ordered SnS₀.₂Se₀.₈ [C2/m] by r2SCAN+rVV10 → E_form -0.4 eV per atom
Pb₂SnSSe₂ [Imm2] by r2SCAN → softest optical mode frequency at q = 0 (negative if unstable) -44.65 1/cm
NaRhS₂ [P-3m1] by RPA@r2SCAN → E_form -1.0 eV per atom
PtGe [P3m1] by HSE06 → cell volume per atom 19 Å³ per atom; vs experiment: PtGe (Pnma): volume 16.14 Å³/atom (diffraction)